Calculated properties

Compound & Symmetry & System & Functional & Remark & Result & experimental value \\
\hline
Sn$_3$PtS$_8$ & R$\bar{3}$m & 2D slab, 2-layer-thick film & TM & - & ionization potential (IP) 6.5 eV & - \\
Sc$_4$Rh$_8$TlInAl$_2$ & I4/mmm & - & PET-OMAD-S (machine-learned potential) & - & modulus of rigidity (Hill average) 74.72 GPa; E$_{Hill}$ 194.2 GPa; highest zone-center phonon frequency of the computed cell 322.4 cm⁻¹; enthalpy of mixing ΔH$_{mix}$ from the P4/mmm end members Sc$_2$Rh$_4$InAl and Sc$_2$Rh$_4$TlAl 0.051 meV per atom; polycrystalline Poisson's ratio ν (Hill average) 0.299; aggregate compressional wave velocity V$_P$ 5.304 km s⁻¹ & - \\
MnCl$_2$Br$_2$ & P$\bar{1}$ & neutral H interstitial defect, supercell size: 30 atoms, reference: pure elements & PET-OMat-S (machine-learned potential) & doubtful: it includes the strain energy of another functional's geometry & E$_f$ -0.3 eV & - \\
Al & P4$_1$32 & - & DFT-PBEsol & - & mean atomic volume 17 Å3/atom & Al (Fm-3m): volume 16.60 Å³/atom (diffraction) \\
ordered Rb$_{0.5}$K$_{0.5}$AgTe (11$\bar{2}$0) & P$\bar{3}$m1 & d$_{slab}$ = 9.5 Å & HSE12s & - & calculated E$_g$^dir 2.317 eV & - \\
Mn$_3$Pt (311) & Pm$\bar{3}$m & d$_{slab}$ = 4.3 Å & HSEsol & doubtful: it includes the strain energy of another functional's geometry & surface energy per unit area 1.1 J/m2 & - \\
Mg$_4$Au$_5$Al & P4/mmm & - & DFT-PBEsol & - & formation energy -0.6 eV/atom & - \\
ordered HfS$_{1.25}$Se$_{0.75}$ & P3m1 & - & HSE06+D3(BJ) & - & calculated largest energy gap near the Fermi level 1.402 eV; calculated highest occupied to lowest unoccupied eigenvalue gap 1.402 eV & - \\
La$_2$Ir$_3$Hg & R$\bar{3}$m & - & HSE12s & - & mean atomic volume 20 Å3/atom & - \\
PtAg$_4$Cu$_3$ & Pmmm & - & AM05 & doubtful: it includes the strain energy of another functional's geometry & formation energy 0.1 eV/atom & - \\
Ga2AlN3 & Pm & neutral N vacancy (site 6 of 6), 24-atom cell, from the pure elements & DFT-PBEsol & - & E$_f$ 3.4 eV & - \\
In$_3$PAs$_2$ & Imm2 & - & DFT-PBEsol & - & Debye temperature (elastic) 253.2 K & - \\
Pt$_5$Ag$_3$ & Cmmm & neutral Pt vacancy defect (site 3 of 3), 32-site supercell & DFT-r2SCAN & - & avg. 1NN radial relaxation around the defect (+ outward, − inward) -0.033 Å; maximum change in position of a host atom 0.140 Å & - \\
Ni$_2$AuIn$_4$ & - & (10$\bar{1}$1) surface slab, film thickness ~7 Å, plane indexed on the ordered lattice & DFT-HSE06 & - & electron work function 4.0 eV & - \\
KRbCdCl$_2$Br$_2$ & Cmcm & - & HSEsol & doubtful: it includes the strain energy of another functional's geometry & enthalpy of mixing ΔH$_{mix}$ from the I4/mmm end members Rb$_2$CdCl$_2$Br$_2$ and K$_2$CdCl$_2$Br$_2$ 1.046 meV per atom & - \\
Ag$_2$PdF$_4$ (010) & P2$_1$/c & d$_{slab}$ = 13.1 Å & DFT-r2SCAN & - & calculated E$_g$^dir 1.576 eV & - \\
Sr2Pd3InGe4 & C222 & Si substituting for Ge (site 2 of 3), 1 in 12 & PET-OMat-S (machine-learned potential) & - & substitutional energy 0.0 eV & - \\
W2TiSiC4 & P3m1 & (11-20) surface, 8.0 Å film & DFT-HSE06 & - & calculated electronic band gap 0.3 eV & - \\
CsSnS$_3$ & - & (110) surface slab, ~7 Å thick & TM & - & electron affinity χ 2.8 eV & - \\
Ti2Pt2Pd & P4/mbm & (100) surface, 7.3 Å film & rMS-RPBEl & - & electron work function 4.3 eV & - \\
rhombohedral graphite (C) & R$\bar{3}$m & substitutional Li, sublattice concentration 1/50 & HSE12s & - & calculated largest energy gap near the Fermi level 0.484 eV; calculated highest occupied to lowest unoccupied eigenvalue gap 0.484 eV; total magnetic moment per cell 3 Bohr magnetons; maximum spin magnetic moment on a single atom 0.390 Bohr magnetons & undoped C (diamond, Fd-3m): band gap 5.5 eV (300 K) \\
SnZnO$_2$ & Pm & - & DFT-r2SCAN & - & lattice constant a 4.759 Å; b lattice parameter 3.316 Å; c-axis lattice parameter 7.626 Å & - \\
BaSc$_4$Al$_5$ & P4/mmm & Zn dopant on an Al site (site 3 of 3), sublattice concentration 1/20 & DFT-PBEsol & - & near-Fermi-level density of states (DOS, window half-width ≈ 0.4 eV) 0.601 states/eV per atom & - \\
Pt$_2$CuAl & P4/mmm & Ta dopant on an Al site, sublattice concentration 1/8 & optB88-vdW & - & near-Fermi-level density of states (DOS, window half-width ≈ 0.4 eV) 0.240 states/eV per atom & - \\